First-principles data

When the Pb_Sn defect in Pd2CuSn in P4/mmm, #123 (1/8 substitution) is calculated with PBEsol, the substitution energy is 1.05 eV.
When the Ba_K defect (site 2 of 2) in K2SrSnCl6 in R3, #146 (1/6 substitution) is calculated with AM05, the total spin magnetic moment of the cell is 1 μ_B and the largest single-site spin moment (m_max) is 0.750 μ_B.
We ran LDA on a neutral Al vacancy (14-fold site) in CaMn4Al8 in Immm (26-atom cell, from the pure elements) (remark: doubtful: it includes the strain energy of another functional's geometry) and found that its E_f is 2.91 eV.
When a (10-10)-oriented hexagonal Ni3Sn surface (film thickness 9.1 Å) is calculated with HSE06, the theoretical bandgap energy is 0.00 eV. When bulk Ni3Sn (P63/mmc) is measured, the band gap is 0 eV (a metal, no gap).
We ran r²SCAN on the Cl_O defect in a sheet of TeO3 (1/24 substitution) and found that its unit-cell edge length a is 5.266 Å, its vertical height h between the lowest and highest atoms is 2.934 Å, its average nearest-neighbor distance at the 2-coordinate dopant site is 2.588 Å and its relative variation of the area per atom is 3.160 %.
We ran optB86b-vdW on a (100)-oriented Ca2Pd2Bi surface in P4/mbm, #127 (film thickness 11.6 Å) (remark: doubtful: it includes the strain energy of another functional's geometry) and found that its surface formation energy is 0.98 J/m².
We ran r²SCAN on the Cu_Si defect in ringwoodite (Mg2SiO4) (1/8 substitution) and found that its total spin magnetic moment of the cell is 3 μ_B and its largest single-site spin moment (m_max) is 1.118 μ_B.
When the neutral V_Pt defect (next to 4 Au and 8 Pt) in Pt3Au in Pmmm, #47 (32-atom simulation cell, Pt-rich chemical potentials) is calculated with SevenNet-l3i5 (machine-learned potential), the E_f is 0.60 eV.
When the neutral H_i defect in YCuS2 in P2_1/c, #14 (vs. pure elements, 32 atoms/cell) is calculated with PET-OMat-S (machine-learned potential), the E_f is 1.15 eV.
When Ba4AsBr5 in Immm is calculated with r²SCAN, the theoretical bandgap energy is 1.81 eV.
When HfFeGe in P4/nmm, #129 is calculated with r2SCAN+rVV10, the volume is 15.5 Å³ per atom.
When ordered Cd0.5Hg0.5Se0.25Te0.75 in Pmm2, #25 is calculated with HSE06, the theoretical largest eigenvalue gap in the neighborhood of the Fermi level is 0.545 eV and the theoretical energy gap between occupied and unoccupied states is 0.545 eV.
When Y substituting for V (12-fold site) in V5Se4 in I4/m (1 in 15) is calculated with HSE06, the average DOS within approximately ±0.4 eV of the Fermi level is 0.436 states/eV per atom.
We ran r²SCAN on Mo substituting for V in a sheet of VSe5 (1 in 6) and found that its electron spin polarization in an energy window around E_F is 24.69 %, its total spin magnetic moment of the cell is 5.859 μ_B and its largest single-site spin moment (m_max) is 1.312 μ_B.
When a (110)-oriented TiV4Pt5 surface in P4/mmm, #123 (film thickness 5.7 Å) is calculated with r²SCAN, the surface formation energy is 2.53 J/m².
We ran r²SCAN on a (10-10)-oriented TaWCo4 surface in P-3m1, #164 (film thickness 8.1 Å) and found that its WF is 4.39 eV.